CsSe₂O₆ in Fd3̄m, No. 227 / r²SCAN+D4 / mean atomic volume: 13.0 Å^3/atom
C₃Hf₃N₈ in Imm2, No. 44 / PBE / mean atomic volume: 10.4 Å^3/atom
LaTiO₂Te in P4/mmm, No. 123 / SevenNet-0 (machine-learned potential) / mean atomic volume: 18.7 Å^3/atom
zinc-blende ZnS / PBE+D3(BJ) / mean atomic volume: 19.5 Å^3/atom; vs experiment: volume = 19.84 Å³/atom (diffraction)
MgZn3O4 in P3m1, -1.2% biaxial strain in the (11-20) plane / optB88-vdW / mean atomic volume: 12.1 Å^3/atom
GaY₄N₅ in R3m, No. 160 / PET-OMat-S (machine-learned potential) / mean atomic volume: 17.1 Å^3/atom
GdPd₃ in Pm3̄m, No. 221, ε_biax = +1.6% in the (110) plane / MACE-MPA-0 (machine-learned potential) / mean atomic volume: 18.5 Å^3/atom; vs experiment: unstrained GdPd3 (Pm-3m): volume = 16.98 Å³/atom (diffraction)
ordered Sr₀.₂₅Ca₀.₇₅Si₂ in C222, No. 21 / PBEsol / mean atomic volume: 20.7 Å^3/atom
Ba₂TiPbO₆ in P4/mmm, No. 123 / PBEsol / mean atomic volume: 14.2 Å^3/atom
Ni₈CN in P4/mmm, No. 123, (100)-layered antiferromagnetic order / PBE / mean atomic volume: 10.4 Å^3/atom
osbornite (TiN), ε_biax = +3.6% in the (001) plane / PBE / mean atomic volume: 10.1 Å^3/atom; vs experiment: unstrained TiN (Fm-3m): volume = 9.49 Å³/atom (diffraction)
AgLiO in P6₃/mmc, No. 194 / LDA / mean atomic volume: 10.5 Å^3/atom
HfSnS₂Se₂ in C2, No. 5 / PET-OMat-S (machine-learned potential) / mean atomic volume: 32.9 Å^3/atom
CsPbBrCl2 in P4/mmm / LDA / mean atomic volume: 35.4 Å^3/atom
Mn₃Sn in P6₃/mmc, No. 194 / MACE-MPA-0 (machine-learned potential) / mean atomic volume: 13.9 Å^3/atom
Ta₄Ru₂N₃ in C2/m, No. 12, ε_biax = +1.5% in the (001) plane / MACE-MPA-0 (machine-learned potential) / mean atomic volume: 12.9 Å^3/atom
Ta₃Mo₅ in Pmmm, No. 47, ε_biax = -3% in the (010) plane / EAM (force field) / mean atomic volume: 15.8 Å^3/atom
Hf₂TiVO₈ in Cm, No. 8 / CHGNet 0.3.0+D3(BJ) (machine-learned potential) / mean atomic volume: 13.2 Å^3/atom
Pb₂LaBiO₆ in P4/mmm, No. 123 / PBE / mean atomic volume: 17.6 Å^3/atom
ordered Ga₀.₅Al₀.₅P in P4̄m2, No. 115, ε_biax = +1% in the (001) plane / MACE-MPA-0 (machine-learned potential) / mean atomic volume: 21.0 Å^3/atom
antifluorite K2Se in Fm-3m / r2SCAN / mean atomic volume: 37.8 Å^3/atom; vs experiment: volume = 37.69 Å³/atom (diffraction)
HfZr₅N₆ in Cm, No. 8, ε_biax = -1.6% in the (001) plane / PBEsol / mean atomic volume: 11.5 Å^3/atom
TiTaNbAl₉ in Fmm2, No. 42 / SevenNet-0 (machine-learned potential) / mean atomic volume: 16.0 Å^3/atom
LiCaZn₂ in F4̄3m, No. 216 / RPBE / mean atomic volume: 19.0 Å^3/atom